Simulation summary

| compound | space group | system | theory | remark | result | measured |
|---|---|---|---|---|---|---|
| TbH2 | Fm-3m | - | LDA (VWN) | not the ground state | mean magnitude of the group velocity on the Fermi surface 0.474 10⁵ m/s; spin polarisation near the Fermi level -93.86 %; largest local magnetic moment (spin contribution) 5.869 Bohr magnetons | ordered moment = 7.9 μB (for Tb, 4 K, powder neutron diffraction) |
| Sn3CdO4 | #12 | - | rev-vdW-DF2 | - | E_form -1.25 eV per atom | - |
| SnGe7 | #25 | - | SevenNet-l3i5 (machine-learned potential) | - | wavenumber of the lowest-lying optical phonon at the Brillouin zone centre (negative if imaginary) 56.40 cm^-1 | - |
| Al3In | #139 | ε_biax = +1% in the (001) plane | PET-OMat-S (machine-learned potential) | - | V/N 19.5 Å³ per atom | - |